{"formula": "tetragonal zinc metaphosphate (ZnP2O6)", "sg": "I4_122", "measured": "ZnP2O6 (phase not stated): formation enthalpy = -497.9 kcal/mol (single crystal, 298.15 K)", "xc": "PBE", "enthalpy of formation [eV atom⁻¹]": -2.0}
{"formula": "orthorhombic LaWMo3N5", "sg": "Pmmm", "xc": "r²SCAN", "enthalpy of formation [eV atom⁻¹]": -0.8}
{"formula": "LiB3O5", "sg": "P21", "measured": "Li2B6O10 (Pna21): formation enthalpy = -1113.7 kcal/mol, or -2.683 eV/atom (polycrystal, 298 K, solution calorimetry)", "xc": "PBE", "enthalpy of formation [eV atom⁻¹]": -2.2}
{"formula": "tetragonal CsCuCl2", "sg": "I4/mcm", "xc": "r2SCAN+rVV10", "enthalpy of formation [eV atom⁻¹]": -1.5}
{"formula": "chalcopyrite copper indium sulfide", "measured": "formation enthalpy = -222 kJ/mol (give or take 0.034, from 902 to 1,110 K, by Knudsen-cell mass spectrometry)", "xc": "r²SCAN", "enthalpy of formation [eV atom⁻¹]": -0.6}
{"formula": "tetragonal CaLaCoO4", "sg": "P4/mmm", "xc": "r²SCAN", "enthalpy of formation [eV atom⁻¹]": -2.7}
{"formula": "cubic KBaMo2O6", "sg": "F-43m", "xc": "r2SCAN+U", "enthalpy of formation [eV atom⁻¹]": -2.4}
{"formula": "NaN5", "sg": "Pmn21", "xc": "HSE06", "enthalpy of formation [eV atom⁻¹]": 0.1}
{"formula": "NiFeS15", "sg": "P1", "xc": "PBE", "enthalpy of formation [eV atom⁻¹]": -0.1}
{"formula": "orthorhombic MgCoMnF6", "sg": "Cmmm", "xc": "r2SCAN+U", "enthalpy of formation [eV atom⁻¹]": -3.0}
{"formula": "tetragonal FeU2N2", "sg": "I4/mmm", "xc": "r²SCAN", "enthalpy of formation [eV atom⁻¹]": -1.1}
{"formula": "tetragonal Mn2RuRh3Ge2", "sg": "P4/nmm", "xc": "r²SCAN", "enthalpy of formation [eV atom⁻¹]": -0.5}
{"formula": "orthorhombic SrPd2AuZn2", "sg": "Imma", "xc": "r²SCAN", "enthalpy of formation [eV atom⁻¹]": -0.6}
{"formula": "orthorhombic IrSeI", "sg": "Pnma", "xc": "r2SCAN+rVV10", "enthalpy of formation [eV atom⁻¹]": -0.2}
{"formula": "tetragonal LuNi2B2", "sg": "I4/mmm", "xc": "r²SCAN", "enthalpy of formation [eV atom⁻¹]": -0.5}
{"formula": "P2I7O6Cl5", "sg": "P1", "xc": "r2SCAN+D4", "enthalpy of formation [eV atom⁻¹]": -0.8}